Computed values

DFT-PBEsol predicts that IrCu2 (I4/mmm) (-0.5% biaxial strain in the (110) plane) has a mean atomic volume of 12.3 Å3/atom.

Experimentally, GaN (P63mc) has a volume of 11.52 Å³/atom (diffraction). LAK predicts that zinc-blende GaN (F-43m) has a mean atomic volume of 11.8 Å3/atom.

DFT-PBEsol gives HfTi2CN2 (I4/mmm) a mean atomic volume of 10.4 Å3/atom.

DFT (LDA) gives YLuO3 (P3m1) a mean atomic volume of 12.4 Å3/atom.

rev-vdW-DF2 predicts that GeSn2C2 (Imm2) has a mean atomic volume of 17.7 Å3/atom.

As measured, unstrained RuBaO3 (R-3m) has a volume of 13.78 Å³/atom (diffraction). PET-OMAD-S (machine-learned potential) gives 4H-RuBaO3 (P6_3/mmc) ((0001) biaxial strain, ε = +1.5%) a mean atomic volume of 13.5 Å3/atom.

As measured, GeS (Pnma) has a volume of 20.54 Å³/atom (diffraction). PET-OMat-S (machine-learned potential) predicts that rock-salt GeS (Fm-3m) has a mean atomic volume of 20.1 Å3/atom.

Experiment gives BaSe (Fm-3m) a volume of 35.94 Å³/atom (diffraction). LAK predicts that rock-salt BaSe (Fm-3m) has a mean atomic volume of 38.2 Å3/atom.